At the PBE level, GeSi2N4 (Cc) (-0.5% biaxial strain in the (010) plane) shows a volume of 10.4 Å³ per atom.
According to LDA, Si3Ge2Sn (P3m1) (+3.6% biaxial strain in the (0001) plane) has a volume of 23.6 Å³ per atom.
In experiments on Ni (Fm-3m), the volume is 10.94 Å³/atom (diffraction). According to PBEsol, bcc Ni has a volume of 10.5 Å³ per atom.
At the rVV10 level, SnGeBi4Te8 (C2/m) shows a volume of 34.7 Å³ per atom.
At the LDA level, titanium tin selenide (TiSnSe4) (P3m1) shows a volume of 23.0 Å³ per atom.
According to PBE, VNbCP (P-6m2) has a volume of 12.4 Å³ per atom.
At the PBE level, SnSiGe2 (P3m1) shows a volume of 26.0 Å³ per atom.
As measured, unstrained ZnCO3 (R-3c) has a volume of 9.39 Å³/atom (diffraction). At the AM05 level, smithsonite (ZnCO3) (R-3c) (-3.6% uniaxial strain along [0001]) shows a volume of 9.2 Å³ per atom.
According to MACE-MPA-0 (machine-learned potential), indium gallium antimonide (InGaSb2) (P3m1) (-1.2% biaxial strain in the (10-10) plane) has a volume of 32.4 Å³ per atom.
In experiments on LiMgAuSn (F-43m), the volume is 16.89 Å³/atom (diffraction). According to PBEsol, intermetallic LiMgAuSn (F-43m) has a volume of 18.0 Å³ per atom.
At the PBE level, WTi2SnS8 (C2/m) shows a volume of 21.4 Å³ per atom.
At the PET-OMAD-S+D3(BJ) (machine-learned potential) level, indium gallium zinc oxide (InGaZnO4) (R3m) shows a volume of 11.5 Å³ per atom.
According to PBEsol, zirconium molybdenum oxide (ZrMoO6) (Pmm2) has a volume of 15.5 Å³ per atom.
At the PET-MAD-S 1.6+D3(BJ) (machine-learned potential) level, hafnium sulfide (HfS2) (Fd-3m) (+2% biaxial strain in the (111) plane) shows a volume of 23.3 Å³ per atom.
According to SevenNet-l3i5 (machine-learned potential), BC2O (Pmm2) has a volume of 9.6 Å³ per atom.
According to PBE, scandium gallium aluminum nitride (ScGa2Al3N6) (Cm) has a volume of 11.6 Å³ per atom.
In experiments on TaIr3 (Pm-3m), the volume is 14.67 Å³/atom (diffraction). According to RPBE, Cu3Au-type TaIr3 has a volume of 15.3 Å³ per atom.
At the PBE level, BaSrZrSnO6 (P4/mmm) shows a volume of 14.7 Å³ per atom.
According to PBE, Pb2BiTaO6 (P4/mmm) (at 3 GPa) has a volume of 15.3 Å³ per atom.
According to PBE, tantalum niobium phosphide (TaNbP2) (Pmc21) has a volume of 16.0 Å³ per atom.
At the PBE+D3(BJ) level, AlB2P3 (P-3m1) shows a volume of 15.1 Å³ per atom.
According to PBEsol, Mn2OSe (R-3m) has a volume of 13.7 Å³ per atom.
According to optB86b-vdW, rock-salt HfC (Fm-3m) has a volume of 12.4 Å³ per atom.
Experimentally, MgCO3 (R-3c) has a volume of 9.30 Å³/atom (diffraction). According to PBEsol, magnesite (MgCO3) has a volume of 9.4 Å³ per atom.
According to PBEsol, Ti4Al2CN (P-3m1) (-1.2% biaxial strain in the (10-10) plane) has a volume of 13.0 Å³ per atom.
According to LDA, hafnium zirconium tin sulfide (HfZrSn2S8) (P3m1) (+1.6% biaxial strain in the (0001) plane) has a volume of 21.9 Å³ per atom.
As measured, unstrained Nb2O2F3 (C2/c) has a volume of 12.79 Å³/atom (296 K, diffraction). At the r2SCAN level, Nb2O2F3 (C2/c) (+3% biaxial strain in the (001) plane) shows a volume of 13.2 Å³ per atom.
According to r2SCAN, intermetallic Ag2Sn3 (P-3m1) has a volume of 24.4 Å³ per atom.
According to PBEsol, NbMnB (P-62m) has a volume of 10.9 Å³ per atom.
According to PET-MAD-S 1.6+D3(BJ) (machine-learned potential), calcium zinc oxide (Ca4ZnO5) (I4/mmm) has a volume of 12.9 Å³ per atom.
At the r2SCAN+rVV10 level, TaPtSe4 (P2/m) (at 1 GPa) shows a volume of 22.3 Å³ per atom.
According to SevenNet-l3i5 (machine-learned potential), Cu4NBr (P-43m) has a volume of 18.0 Å³ per atom.